Computed values

crystal  symmetry  case  functional  remark  result  experiment
TaHfMo2P4  Amm2  on the lattice of TaNbMo2P4  HSE  -  theoretical energy band gap 0.00 eV  -
hexagonal Sn<sub>2</sub>PbTe<sub>3</sub> (tin lead telluride)  #182  -  r2SCAN-L  doubtful: the cell and its end members may not have kept one structure  mixing enthalpy with respect to P63/mmc PbTe and P63/mmc SnTe 4.570 meV atom⁻¹  -
Ac2NTeI  C2/m  -  GGA-PBEsol  -  cell volume per atom 33.2 Å³/atom  -
Ti3RuAl2N2  P3m1  -  HSE  -  density of electronic states g(E) within roughly 0.2 eV on either side of the Fermi level 0.403 states/eV per atom  -
trigonal Ti<sub>3</sub>C<sub>2</sub>N  #164  on the lattice of Zr3C2N  r2SCAN+SOC  -  density of electronic states g(E) within roughly 0.2 eV on either side of the Fermi level 0.296 states/eV per atom  -
LiMgPdSn-type MnCoNiAl  -  -  MS-PBEl  -  formation energy -0.53 eV per atom  -
cubic TaCoSi (tantalum cobalt silicide)  #216  -  AM05  -  Hill-averaged shear modulus G<sub>H</sub> 121.8 GPa; E<sub>VRH</sub> 307.7 GPa; single-crystal elastic constant C11 377.4 GPa; single-crystal elastic constant C12 136.0 GPa; single-crystal elastic constant C44 122.6 GPa  -
tetragonal CaPtTe (calcium platinum telluride)  #109  -  r²SCAN  doubtful: two programs disagree under PBEsol  unit-cell edge length c 16.12 angstrom  -
tetragonal Rb<sub>2</sub>SCl<sub>4</sub>IBr  #107  -  SOGGA  doubtful: it includes the strain energy of another functional's geometry  formation energy -1.00 eV per atom  -
trigonal K<sub>2</sub>BiF<sub>6</sub> (potassium bismuth fluoride)  #164  -  AM05  -  formation energy -2.42 eV per atom  -
tetragonal Ca-Zr-Ir-Al compound CaZrIr<sub>2</sub>Al  #119  -  GGA-PBEsol  -  cell volume per atom 19.8 Å³/atom  -
trigonal InGaPBi  #156  -  GGA-PBEsol  -  lowest zone-center optical phonon frequency (negative if imaginary) 33.42 cm^-1  -
wurtzite ZnS  #186  -4.5% uniaxial strain along [1-100], other dimensions held  LDA  -  theoretical energy band gap 1.97 eV  unstrained ZnS (2H, P63mc): band gap 3.91 eV (2 K, gap at Gamma)
Be2Si2Bi3Sb  C2  -  r2SCAN50+SOC  -  cell volume per atom 25.5 Å³/atom  -
trigonal Mg-Au-Zn-Al compound MgAu<sub>2</sub>ZnAl  #156  -  HSE  -  cell volume per atom 18.2 Å³/atom  -
orthorhombic Zr-Cr compound Zr<sub>7</sub>Cr  #65  on the lattice of Ta7Cr  GGA-PBEsol  -  lowest zone-center optical phonon frequency (negative if imaginary) 73.57 cm^-1  -
tetragonal Fe-Pd-Zn-Ag compound Fe<sub>4</sub>Pd<sub>6</sub>ZnAg  #139  -  LDA  -  theoretical energy band gap 0.00 eV  -
tetragonal ZnAl<sub>2</sub>Se<sub>4</sub> (zinc aluminum selenide)  #111  -  LDA+U  -  cell volume per atom 22.5 Å³/atom  ZnAl2Se4 (I-4): volume 23.58 Å³/atom (diffraction)
orthorhombic Ga<sub>3</sub>AsSb<sub>2</sub>  #25  -  HSEsol  -  theoretical E<sub>g</sub>^dir 0.601 eV  -
Mg2ZnSeTe2  I-4m2  -  PET-MAD-S 1.6 (machine-learned potential)  -  single-crystal elastic constant C44 25.15 GPa; Voigt-Reuss-Hill Poisson ratio ν<sub>VRH</sub> 0.315; longitudinal sound velocity v<sub>l</sub> (polycrystalline) 3.999 km/s; shear sound speed (polycrystalline) 2.078 km/s; θ<sub>D</sub> from elastic constants 224.2 K  -
Y2ZrP3  I4/mmm  +0.5% biaxial strain in the (001) plane  PET-OMat-S (machine-learned potential)  -  energy difference ΔE with respect to the unstrained lattice 0.828 meV atom⁻¹; average in-plane stress (tensile positive) 1.243 GPa  -
monoclinic GeSbTe<sub>3</sub>  #11  -  SCAN+rVV10  -  cell volume per atom 29.9 Å³/atom  -
CsLiCl2  P4/nmm  -  MACE-MPA-0 (machine-learned potential)  -  cell volume per atom 29.6 Å³/atom  -
tetragonal Ba<sub>4</sub>Bi<sub>2</sub>O (barium bismuth oxide)  #107  -  GLLB-SC  -  theoretical E<sub>g</sub>^dir 1.591 eV  -
trigonal Na<sub>3</sub>In<sub>3</sub>SeS<sub>5</sub>  #157  at 2 GPa  DD-r2SCANH  -  theoretical E<sub>g</sub>^dir 3.687 eV  -
monoclinic ScGa<sub>2</sub>AlN<sub>4</sub> (scandium gallium aluminum nitride)  #10  -  GGA-PBEsol  without LO-TO splitting  highest phonon wavenumber at q = 0 (without LO–TO splitting) 700 cm^-1  -
FeNi5Zn2C2  I4/mmm  -  PBEsol+DMFT  -  largest screened d-shell local moment in the paramagnetic phase 0.688 μB; maximum instantaneous local moment of a d shell 1.861 μB; quasiparticle mass enhancement 1.412  -
orthorhombic TiSiO<sub>4</sub>  #65  at 20 GPa  revTPSS  -  theoretical energy band gap 1.10 eV  -
tetragonal Na<sub>3</sub>TaS<sub>4</sub> (sodium tantalum sulfide)  #121  -  HSE  -  cell volume per atom 28.4 Å³/atom  -
tetragonal TaSbO<sub>5</sub>  #85  -  MACE-MPA-0 (machine-learned potential)  -  cell volume per atom 14.0 Å³/atom  -
cubic Co-Pt-Mn compound Co<sub>3</sub>PtMn<sub>4</sub>  #229  -  PET-OMat-S (machine-learned potential)  -  longitudinal sound velocity v<sub>l</sub> (polycrystalline) 5.693 km/s; shear sound speed (polycrystalline) 2.892 km/s; θ<sub>D</sub> from elastic constants 414.6 K  -
cubic CuGeSb  #198  -  HSE  -  density of electronic states g(E) within roughly 0.4 eV on either side of the Fermi level 0.408 states/eV per atom  -